GGA-PBEsol run on Pb2ZrTiO6 [Imm2, no. 44] finished: mean atomic volume = 13.3 Å3/atom
GGA-PBEsol run on GeSb2SeTe3, two-dimensional crystal (remark: doubtful) finished: E_vac − E_VBM = 5.01 eV
GGA-PBE run on InGaAl2Sb4 [Pm, no. 6] finished: formation energy from the elements = -0.13 eV atom⁻¹
PET-OMat-S (machine-learned potential) run on Hg3SSeTe [Imm2, no. 44] finished: Hill shear modulus = 14.19 GPa, Hill-averaged Young's modulus = 38.10 GPa, Poisson's ratio (Hill) = 0.343, vL (polycrystal) = 2.831 km s⁻¹, transverse wave speed cT in a polycrystalline solid = 1.385 km s⁻¹, θD from elastic constants = 146.7 K
SevenNet-l3i5 (machine-learned potential) run on SnGeSi6 [P-42m, no. 111] (remark: without LO-TO splitting) finished: highest-frequency Γ mode without LO–TO splitting = 438 cm⁻¹
PET-MAD-S 1.6 (machine-learned potential) run on PbSnO2 [R3m], -3% biaxial strain in the (0001) plane finished: mean atomic volume = 17.8 Å3/atom
DFT-LDA run on ZrSn2S3Se3, two-dimensional crystal (remark: doubtful) finished: E_vac − E_VBM = 6.42 eV
GGA-PBEsol run on HfGeSi2O8 [P3m1, no. 156], under 4.5 GPa finished: hole effective mass mh* harmonically averaged over directions = 1.687 m_e
DFT-LDA run on BaFCl [F-43m, no. 216] finished: mean atomic volume = 25.3 Å3/atom; vs experiment: BaFCl (P4/nmm): volume 23.56 Å³/atom (diffraction)
DFT-LDA run on K2CdF2Br2 [P4/mmm, no. 123] finished: formation energy from the elements = -2.38 eV atom⁻¹
PBE+D3(BJ) run on ZrPtS2Se2 [C2/m, no. 12] finished: mean atomic volume = 20.9 Å3/atom
HSEsol run on K2NaAlAs2 [Ibam, no. 72] finished: theoretical energy band gap = 1.64 eV
GGA-PBEsol run on SrCd2As2 [P-3m1, no. 164], +3% [1-100] uniaxial strain finished: elastic strain energy = 5.780 meV atom⁻¹, σ (uniaxial, tension positive) = 2.563 GPa
TASK run on Sc3C2I [P-3m1, no. 164] finished: hole effective mass mh* harmonically averaged over directions = 0.438 m_e
r²SCAN run on NbSi5C6 [P3m1, no. 156], biaxial ε∥ = -1.6%, (0001) plane finished: mean atomic volume = 10.7 Å3/atom
DFT-LDA run on PtSnWSe6 [P3m1], at 2 GPa (remark: doubtful) finished: near-Fermi-level density of states (DOS, window half-width ≈ 0.2 eV) = 0.204 states/eV per atom